Simulation summary

Crystal; Symmetry; System; Functional; Remark; Result; measured
Zr6AlC; R-3; -; MACE-MPA-0 (machine-learned potential); -; "elastic constant C44 29.79 GPa; Poisson's ratio (Hill average) 0.350; longitudinal speed of sound in a polycrystal 4.708 km/s; transverse speed of sound in a polycrystal 2.260 km/s; elastic Debye temperature 279.4 K"; -
Ba3In4O9; R-3; same cell size and shape as Ba3Sc4O9; DFT (r2SCAN); -; "lowest optical phonon at the zone centre (negative if imaginary) -82.29 cm⁻¹; mean electronic relative permittivity 4.238; long-wavelength refractive index (mean over directions) 2.059; birefringence (extraordinary less ordinary index) 0.045"; -
Li2SrGeS4; I-42m; -; DFT (LDA); -; volume 19.8 Å³ per atom; volume = 20.73 Å³/atom (293 K, diffraction)
TaIrSi2; Pmc21; -; DFT (PBEsol); -; formation energy -0.35 eV per atom; -
Zr3C2P; P63/mmc; -; DFT (PBEsol); -; "elastic constant C33 373.4 GPa; elastic constant C44 166.0 GPa; Poisson's ratio (Hill average) 0.228; longitudinal speed of sound in a polycrystal 7.741 km/s; transverse speed of sound in a polycrystal 4.594 km/s; elastic Debye temperature 621.7 K"; -
Hf2ZrWN4; Pmm2; -; PET-MAD-S 1.6 (machine-learned potential); -; lowest optical phonon at the zone centre (negative if imaginary) 117.1 cm⁻¹; -
Cu2HgPbS4; I-42m; +2% biaxial strain in the (001) plane, other dimensions held; PET-OMat-S (machine-learned potential); -; "energy relative to the unstrained cell 6.769 meV/atom; mean in-plane stress, positive in tension 2.257 GPa"; -
NbV5N3; Cm; -; DFT (r2SCAN); -; formation energy -1.05 eV per atom; -
MgScZr; P4/nmm; -; DFT (r2SCAN); -; "lattice constant a 3.239 Å; lattice constant c 13.38 Å; density 3.797 g/cm³; mean distance to the nearest neighbour 3.150 Å"; -
In6N2P2SbAs; P1; -; vdW-DF-cx; -; density of states within about 0.4 eV of the Fermi level 0.087 states/eV per atom; -
CsNa2As; Fm-3m; -; PET-OMAD-S (machine-learned potential); -; formation energy -0.29 eV per atom; -
MgPbZnSe3; P3m1; same cell size and shape as MgHgZnSe3; hybrid DFT (HSE06); without LO-TO splitting; highest zone-center phonon 324 cm⁻¹; -